Simulation summary

compound	theory	atomic volume [A^3/atom]	expt.
scheelite-type LuPO4	PBEsol	10.4	LuPO4 (I41/amd): volume 11.40 Å³/atom (diffraction)